Computed values

Ba<sub>2</sub>O<sub>6</sub>SnTi (Amm2) / GGA-PBEsol / longest distance from Sn to its first shell of neighbours 2.082 Å
alpha-hafnium / GGA-PBE / volume 22.6 Å³/atom; vs expt.: volume 22.38 Å³/atom (diffraction)
In2GaAlP4 (Cm), -2% biaxial strain in the (001) plane / r²SCAN / static permittivity 11.4
rock-salt indium(III) nitride (Fm-3m) / GGA-PBE (remark: doubtful) / density of states within about 0.2 eV of the Fermi level 0.026 states/eV per atom
AsGaIn<sub>2</sub>P<sub>2</sub> (P3m1) / r²SCAN / density 4.879 g/cm³ / mean distance to the nearest neighbour 2.472 Å / lattice constant a 4.120 Å / lattice constant c 10.10 Å / mean distance from the As site to its 4 nearest neighbours 2.538 Å
FeMnNi<sub>6</sub> (P4/mmm), biaxial ε<sub>∥</sub> = +3.6%, (110) plane / MACE-MPA-0 (machine-learned potential) / volume 11.9 Å³/atom
ordered W<sub>0.25</sub>Mo<sub>0.75</sub>Te<sub>2</sub> (Pmm2), [001] axis strained uniaxially by +2% / rev-vdW-DF2 / energy relative to the unstrained cell 3.513 meV/atom / uniaxial stress, positive in tension 2.240 GPa
GePt<sub>2</sub>Ru<sub>2</sub>Si<sub>3</sub> (Pm) / SevenNet-0 (machine-learned potential) / energy of formation -0.62 eV/atom
TaVO5 (P2/m) / GGA-PBEsol / density 6.640 g/cm³ / mean distance to the nearest neighbour 1.874 Å / lattice constant a 6.046 Å / lattice constant b 3.648 Å / lattice constant c 7.104 Å / β of the conventional cell 95.25 °
rutile (titania), biaxial ε<sub>∥</sub> = +3.6%, (001) plane / r²SCAN / energy relative to the unstrained cell 27.91 meV/atom / mean in-plane stress, positive in tension 11.83 GPa
CoMn<sub>3</sub>O<sub>16</sub>P<sub>4</sub> (Pm) / PBE+U / calculated gap between filled and empty bands at the mesh's k-points, which can be wider than the band gap (0 if under 0.1 eV) 0.84 eV
ordered SnS<sub>0.5</sub>Se<sub>0.5</sub> (R-3m) / GGA-PBEsol / volume 24.9 Å³/atom
N<sub>6</sub>Nb<sub>3</sub>Ta<sub>2</sub>Ti (P3m1) / r²SCAN / energy of formation -1.41 eV/atom
Fe<sub>2</sub>MnNi<sub>9</sub> (P-3m1) / SevenNet-0 (machine-learned potential) / shear modulus (Hill average) 58.20 GPa / Young's modulus (Hill average) 157.6 GPa / elastic constant C11 274.0 GPa / elastic constant C12 143.7 GPa / elastic constant C13 126.3 GPa / elastic constant C33 277.7 GPa
ordered W<sub>0.5</sub>Mo<sub>0.5</sub>N (P-3m1), [0001] axis strained uniaxially by +1.5% / AM05 / density of states within about 0.2 eV of the Fermi level 0.465 states/eV per atom / mean Fermi velocity 7.150 10⁵ m/s
ordered ZnS<sub>0.875</sub>Se<sub>0.125</sub> (P3m1), at p = 20 GPa / mBJ / calculated smallest direct gap 3.722 eV
Ge<sub>4</sub>Ni<sub>3</sub>Pd (Pm), biaxial ε<sub>∥</sub> = -2.4%, (010) plane / r²SCAN / density of states within about 0.2 eV of the Fermi level 0.265 states/eV per atom
O<sub>6</sub>RuSr<sub>2</sub>Zr (I4/m), -4.5% biaxial (001) strain at constant perpendicular cell length / r2SCAN+rVV10 / net moment 0.20 μB/atom
CGe<sub>5</sub>Si<sub>4</sub>Sn<sub>2</sub> (P3m1) / GGA-PBE / lattice constant a 3.969 Å / lattice constant c 19.69 Å / density 4.482 g/cm³ / mean distance to the nearest neighbour 2.347 Å
Ruddlesden-Popper O<sub>4</sub>Sr<sub>2</sub>Zr / rigid-ion Morse (force field) (remark: without LO-TO splitting) / top optical phonon 916 cm-1
SbBN2 (Amm2) / rev-vdW-DF2 / hole mass (harmonic mean over directions) 1.611 m_e
NbReS<sub>8</sub>W<sub>2</sub> (Pmm2), [001] axis strained uniaxially by -0.8% / HSE06@PBE / calculated band gap 1.12 eV
HgMg<sub>3</sub>SeTe<sub>3</sub> (R3m) / GGA-PBEsol / hole mass (harmonic mean over directions) 0.205 m_e
ordered WSe<sub>1.5</sub>Te<sub>0.5</sub>, ultrathin sheet, biaxial strain ε<sub>∥</sub> = +1.6% / RPBE (remark: doubtful) / ionization energy 4.69 eV
MoS<sub>2</sub>Se<sub>2</sub>Ti (P3m1) / rev-vdW-DF2 (remark: doubtful) / density of states within about 0.2 eV of the Fermi level 0.183 states/eV per atom
KTiO3 (P4mm) / MACE-MPA-0 (machine-learned potential) / energy of formation -2.41 eV/atom
CdMg<sub>2</sub>O<sub>6</sub>Zn<sub>3</sub> (Cm), [010] axis strained uniaxially by +1.5% / GGA-PBEsol / lattice constant a 11.99 Å / lattice constant b 3.351 Å / lattice constant c 7.766 Å / density 4.988 g/cm³ / mean distance to the nearest neighbour 1.989 Å / shortest distance from Cd to its first shell of neighbours 2.161 Å
ordered SbTe<sub>0.5</sub>Se<sub>0.5</sub> (R-3m) / r²SCAN / density of states within about 0.2 eV of the Fermi level 0.521 states/eV per atom
GePtZr (F-43m) / GGA-PBE / bulk modulus 145 GPa
CaHf<sub>2</sub>O<sub>6</sub>Sr (P4/mmm), at p = 3 GPa / PET-OMat-S (machine-learned potential) / lowest optical phonon at the zone centre (negative if imaginary) -128.6 cm⁻¹
LaRe<sub>3</sub>Si<sub>2</sub> (P6/mmm) / SevenNet-l3i5 (machine-learned potential) (remark: doubtful: it relaxed to a cell whose proportions differ from the given one's by over 8%) / lowest optical phonon at the zone centre (negative if imaginary) 30.21 cm⁻¹
C<sub>5</sub>Ta<sub>3</sub>Zr<sub>2</sub> (R-3m) / GGA-PBEsol / density of states within about 0.2 eV of the Fermi level 0.275 states/eV per atom